Within DFT (PBEsol), orthorhombic CrNbO4 (chromium niobate) (Cmcm) (same cell size and shape as CrVO4) is found to have a computed bandgap of 0.54 eV. Experiment gives unstrained CrNbO4 (alloy, P42/mnm) a band gap of 2.39 eV (UV-vis diffuse reflectance).
3R-molybdenum disulphide was studied in GFN1-xTB (tight binding) (remark: doubtful: it relaxed to a cell whose proportions differ from the given one's by over 8%), where its computed bandgap equals 1.05 eV.